DFT results

Q: What does GGA-PBE give for rhombohedral BaTiO3 [R3m] (at 3 GPa)?
A: The volume is 13.2 Å³ per atom.
As measured, BaTiO3 (R3m) at ambient pressure has a volume of 12.83 Å³/atom (diffraction).

Q: What does PBE+U give for Cs3CrF6 [Fm-3m, cubic]?
A: The volume is 22.1 Å³ per atom.